Computed values

revPBE run on wurtzite CuCl (P63mc), +1.6% uniaxial strain along [1-100] (remark: without LO-TO splitting) finished: highest optical phonon frequency at Γ = 219 cm^-1; vs measured: unstrained CuCl (F-43m): highest zone-centre phonon 166 cm⁻¹ (4.2 K, inelastic neutron scattering)
r2SCAN run on cubic Cr2HgS4 (Fd-3m) finished: largest atomic spin magnetic moment = 3.032 Bohr magnetons; vs measured: ordered moment 2.71 μB (for Cr, 4.2 K)
PBEsol run on orthorhombic Ge2NiPd (Pmc21), -2.25% axial strain in the [010] direction finished: density of states within about 0.2 eV of the Fermi energy = 0.248 states/eV per atom, strain-induced change in total energy = 2.786 meV per atom, uniaxial stress (tension positive) = -2.537 GPa
PBE+U run on CrFe3V4O16 (C2) finished: magnetization M = 0.08 μ_B/atom
r2SCAN run on CuPt-ordered InGaSb2 (R3m) (remark: without LO-TO splitting) finished: highest optical phonon frequency at Γ = 209 cm^-1
SevenNet-l3i5 (machine-learned potential) run on M'-LuTaO4 (P2/c), +0.5% uniaxial strain along [010] finished: strain-induced change in total energy = 0.083 meV per atom, uniaxial stress (tension positive) = 0.479 GPa
PBE run on cubic SeZn finished: volume per atom = 24.3 Å^3/atom; vs measured: volume 22.55 Å³/atom (diffraction)
r2SCAN run on tetragonal Co2Fe3Pt7 (P-4m2) finished: magnetization M = 1.36 μ_B/atom
LDA run on HfN (P63/mmc) finished: density of states within about 0.2 eV of the Fermi energy = 0.255 states/eV per atom
PBEsol run on CsCl-type CoFe, +3% axial strain in the [111] direction finished: density of states within about 0.2 eV of the Fermi energy = 0.750 states/eV per atom, average band velocity magnitude at E_F = 3.681 10⁵ m/s, electron spin polarization in an energy window around E_F = -59.67 %, largest atomic spin magnetic moment = 2.729 Bohr magnetons, strain-induced change in total energy = 9.848 meV per atom, uniaxial stress (tension positive) = 9.470 GPa; vs measured: unstrained CoFe (Pm-3m): ordered moment 2.9 μB (for Fe, ordered alloy, neutron diffraction and magnetometer)
r2SCAN run on monoclinic Al2TaTi (C2/m) finished: formation energy per atom = -0.38 eV atom⁻¹
PBEsol run on rhombohedral NiRuSi4 (R-3m) finished: volume per atom = 14.0 Å^3/atom
PBE run on trigonal ordered Sn0.0625Ge0.5625Si0.375 (P3m1), +1% axial strain in the [0001] direction finished: average lateral strain = -0.210 %
PBEsol run on zinc-blende HgTe finished: longitudinal wave velocity of the polycrystalline aggregate = 2.801 km s⁻¹, polycrystalline shear wave velocity = 1.344 km s⁻¹, elastic-constant Debye temperature T_D = 137.9 K; vs measured: longitudinal speed of sound 2.76 km/s (298 K), Debye temperature 138 K
PBEsol run on cubic KO3Ta (Pm-3m), +1.6% (001) biaxial strain finished: strain-induced change in total energy = 9.316 meV per atom, avg. in-plane stress (+ = tension) = 7.381 GPa
PBE run on hexagonal ordered Ta0.5Nb0.5N (P-6m2), +3% (11-20) biaxial strain (remark: without LO-TO splitting) finished: highest optical phonon frequency at Γ = 587 cm^-1